First-principles data

Within MACE-MPA-0 (machine-learned potential), BaTi₂SnO₆ in #123 (on the lattice of PbTi2SnO6) is found to have a lowest optical phonon at the zone centre (negative if imaginary) of -163.2 cm⁻¹.
VMnCoGa in #215 was studied in PBE, where its lattice constant a equals 5.752 Å.
zinc-blende InSb in F-43m was studied in PBE, where its volume equals 36.5 Å³ per atom. As measured, it has a volume of 34.12 Å³/atom (diffraction).
Within PBE, BaO (barium oxide) in #194 is found to have a density of 5.056 g/cm³, a mean distance to the nearest neighbour of 2.627 Å, a lattice constant a of 4.549 Å, a lattice constant c of 5.619 Å and a shortest distance from Ba to another atom of 2.627 Å. Experimentally, BaO (cubic, Fm-3m) has a density of 5.992 g/cm³ (single crystal, 298 K).
VCl₂I₂ in #65 was studied in LDA, where its largest spin moment on one atom equals 1.094 μB.
Within LAK, Cs₄CaPb₃Br₁₂ in #229 is found to have a hole mass (harmonic mean over directions) of 0.338 m_e.
Mg₂BiVN₄ in #119 was studied in PET-OMat-S (machine-learned potential) (remark: without LO-TO splitting), where its highest zone-center phonon frequency equals 520 cm⁻¹.
anti-CdCl2-type cesium oxide (at 2 GPa) was studied in TPSS, where its calculated band gap equals 1.70 eV. In the lab, Cs2O (R-3m) shows a band gap of 2.1 eV (n-type, approximate).